Calculated properties

Compound & Space group & Case & lab value & Functional & Volume per atom [Å3/atom] \\
\hline
wurtzite CdS & P63mc & - & volume = 25.12 Å³/atom (diffraction) & DFT-r2SCAN & 25.4 \\
B2 RuTi & Pm$\bar{3}$m & - & volume = 14.47 Å³/atom (diffraction) & MACE-MPA-0 (machine-learned potential) & 14.6 \\
WRe & Pm$\bar{3}$m & - & - & DFT-r2SCAN & 15.3 \\
alpha-GeTe & - & (0001) in-plane biaxial strain of -2% & unstrained GeTe (Fm-3m): volume = 27.16 Å³/atom (diffraction) & DFT-PBE & 27.4 \\
fcc Cu & - & - & volume = 11.60 Å³/atom (diffraction) & DFT (LDA) & 10.8 \\
C & Fd-3m & +0.8% biaxial strain in the (001) plane & unstrained C (Fd-3m): volume = 5.67 Å³/atom (283 K, diffraction) & DFT-PBE & 5.8 \\
Si$_2$CSn & Fmm2 & uniaxial strain ε = +2% along [001] & - & DFT-r2SCAN & 18.9 \\
VFeSb & F-43m & at 4 GPa & - & DFT (LDA) & 15.0 \\
Ca$_3$GeP & Pm$\bar{3}$m & - & - & PET-OMat-S (machine-learned potential) & 31.4 \\
zincblende Si$_{0.5}$Ge$_{0.5}$ & - & (001) in-plane biaxial strain of -1% & - & DFT-PBEsol & 21.0 \\
hexagonal TiB$_2$ & - & under an applied pressure of 5 GPa & TiB2 (P6/mmm) at ambient pressure: volume = 8.55 Å³/atom (diffraction) & MS2 & 8.3 \\
alpha-NiS & - & uniaxial strain ε = -1.6% along [1$\bar{1}$00] & unstrained NiS (P63/mmc): volume = 13.60 Å³/atom (diffraction) & MACE-MPA-0 (machine-learned potential) & 13.4 \\
Be & P6$_3$/mmc & - & volume = 8.11 Å³/atom (diffraction) & DFT-r2SCAN & 7.9 \\
wurtzite GaP & - & - & GaP (F-43m): volume = 20.24 Å³/atom (diffraction) & PET-OMat-S+D3(BJ) (machine-learned potential) & 20.2 \\
PbAl$_2$C$_2$ & P$\bar{3}$m1 & - & - & SevenNet-l3i5 (machine-learned potential) & 14.8 \\
InGaAlP3 & P3m1 & +0.8% uniaxial strain along [0001] & - & GFN1-xTB (tight binding) & 23.3 \\
D022 TiAl$_3$ & - & - & - & PET-MAD-S 1.6 (machine-learned potential) & 15.6 \\
fluorite CaF$_2$ & - & (001) in-plane biaxial strain of +3% & unstrained CaF2 (Fm-3m): volume = 13.59 Å³/atom (diffraction) & DFT-PBEsol & 13.9 \\
TiCuCoAl & P4mm & - & - & DFT-PBEsol & 12.7 \\
KMgCl$_3$ & Pm$\bar{3}$m & - & - & vdW-DF-cx & 25.0 \\
Ti$_3$SiCN$_3$ & P4mm & - & - & SevenNet-l3i5 (machine-learned potential) & 9.4 \\
B2 NiAl & Pm-3m & - & volume = 11.96 Å³/atom (diffraction) & DFT-PBEsol & 11.7 \\
SrGa$_2$ & P6/mmm & - & - & PET-OMAD-S (machine-learned potential) & 25.0 \\
Pd & Fm-3m & at 5 GPa & Pd (Fm-3m) at ambient pressure: volume = 14.71 Å³/atom (diffraction) & GFN1-xTB (tight binding) & 15.3 \\
PtAl & I4$_1$/amd & - & - & DFT-PBEsol & 14.4 \\
ordered Mg$_{0.5}$Cd$_{0.5}$S & P3m1 & - & - & RPBE & 25.6 \\
rutile SnO$_2$ & - & initial structure: rutile & volume = 11.97 Å³/atom (diffraction) & DFT-PBEsol & 12.2 \\
hcp Tc & P63/mmc & - & volume = 14.30 Å³/atom (diffraction) & DFT-PBE & 14.4 \\
B2 YZn & Pm$\bar{3}$m & (001) in-plane biaxial strain of -2% & unstrained YZn (Pm-3m): volume = 22.56 Å³/atom (diffraction) & AM05 & 21.4 \\
NaInO$_2$ & R$\bar{3}$m & - & - & PET-OMAD-S (machine-learned potential) & 12.5 \\
KH & Fm-3m & - & volume = 23.15 Å³/atom (diffraction) & PET-OMAD-S (machine-learned potential) & 22.0 \\
MgSiO$_3$ ilmenite & - & - & volume = 8.75 Å³/atom (diffraction) & DFT (LDA) & 8.6 \\